## tetragonal Ba2BiTaO6 (P4/mmm, No. 123)
r2SCAN+rVV10 results
calculated band gap: 0.00 eV
experiment: Ba2BiTaO6 (R-3): band gap 3.2 eV (film, 40 nm, optical absorption)

## trigonal NaFe2O3 (P-3m1, No. 164), +1.5% uniaxial strain parallel to [1-100]
PBE results
remark: not the ground state
calculated band gap: 0.00 eV

## cubic PbTiO3 (Pm-3m)
r²SCAN results
calculated band gap: 1.96 eV

## trigonal ordered Ga0.75Al0.25As (P3m1, No. 156)
GW (G₀W₀@PBE) results
calculated band gap: 1.40 eV
experiment: Ga0.75Al0.25As (alloy, F-43m): band gap 1.81 eV (film, 300 K, direct, reflectivity)

## CsScMo2O8 (P-3m1), -1% uniaxial strain along [1-100]
HSEsol results
calculated band gap: 5.08 eV

## rhombohedral Hf4Zr3N7 (R-3m, No. 166), [0001]–[1-100] shear strain: +3%
PBEsol results
calculated band gap: 0.00 eV

## tetragonal ordered Sn0.1Si0.4Ge0.5 (I-4m2, No. 119)
LDA results
calculated band gap: 0.21 eV

## Ga3N2As (P3m1), -0.5% biaxial strain in the (0001) plane
MS2 results
calculated band gap: 0.00 eV

## Zn4SeTe3 (R3m)
PBE results
calculated band gap: 0.54 eV

## tetragonal TiWCr2C2 (P4mm, No. 99), -0.75% uniaxial strain parallel to [110]
LAK results
calculated band gap: 0.00 eV

## spinel Sn3N4 (Fd-3m), at 6 GPa
r²SCAN results
calculated band gap: 1.23 eV
experiment: Sn3N4 (Fd-3m) at ambient pressure: band gap 1.6 eV (powder, soft X-ray absorption and emission spectroscopy)

## trigonal TiMoN2 (P-3m1, No. 164), (0001) plane strained biaxially by +1%
PBEsol results
calculated band gap: 0.00 eV

## Ga3Te2Se, two-dimensional (2D) nanosheet, under an in-plane biaxial strain of +4.5%
PBE0@PBE results
calculated band gap: 2.22 eV

## Ga3AlP2As2 (Pm)
HSE06@PBE results
calculated band gap: 1.86 eV

## orthorhombic Sc2YAlAs4 (Pmmm, No. 47), under an applied pressure of 5 GPa
rSCAN results
calculated band gap: 0.00 eV

## delafossite AgScO2
HSEsol results
calculated band gap: 3.47 eV
experiment: optical gap 3.8 eV (powder, diffuse reflectance)

## trigonal YLuAl2O6 (P-3m1, No. 164)
HSE06@PBE results
calculated band gap: 5.35 eV

## SnSSe, sheet
HSE03 results
calculated band gap: 1.48 eV

## hexagonal ordered InGa0.5Al0.5O3 (P-6m2, No. 187), +2.25% [0001] uniaxial strain, lateral dimensions fixed
HSE06@PBE results
calculated band gap: 3.27 eV

## ilmenite-type ZnSiO3 (R-3)
revPBE+D3(BJ) results
calculated band gap: 3.89 eV

## triclinic SnSiGeO6 (P1, No. 1), -4.5% biaxial (001) strain at constant perpendicular cell length
HSE06@PBE results
calculated band gap: 4.93 eV

## trigonal ordered Mg0.5Cd0.25Zn0.25O (P3m1, No. 156), under an applied pressure of 6 GPa
PBE results
calculated band gap: 0.94 eV

## monoclinic ordered Sn0.5Si0.5O2 (P21, No. 4)
HSE06@PBE results
calculated band gap: 4.35 eV

## Mn3Co3GaPb (P4mm), on the lattice of Mn3Co3GaGe
PBEsol results
calculated band gap: 0.00 eV

## cubic Cs2LiBiCl6 (Fm-3m, No. 225)
HSE06@PBE results
calculated band gap: 4.56 eV

## tetragonal TiWO5 (I4mm, No. 107)
PBEsol results
calculated band gap: 0.67 eV

## rhombohedral ordered ZnIn0.5Ga1.5O4 (R-3m, No. 166)
PBE0@PBE results
calculated band gap: 4.40 eV

## ordered InSe0.75S0.25, two-dimensional (2D) nanosheet
GLLB-SC results
calculated band gap: 2.58 eV

## trigonal Ge2Si (P3m1, No. 156), -0.75% uniaxial strain parallel to [11-20]
GFN1-xTB (tight binding) results
calculated band gap: 0.20 eV

## orthorhombic Ti3N2O3 (Cmc21, No. 36), (001) plane strained biaxially by +2.4%
AM05 results
calculated band gap: 1.74 eV

## zinc-blende indium phosphide, -0.75% uniaxial strain parallel to [110]
GW (G₀W₀@LDA) results
calculated band gap: 1.22 eV
experiment: unstrained InP (zinc-blende, F-43m): band gap 1.29 eV

## tetragonal ordered W0.5Mo0.5S3 (P4/mmm, No. 123), under an applied pressure of 4 GPa
vdW-DF-C09 results
calculated band gap: 0.00 eV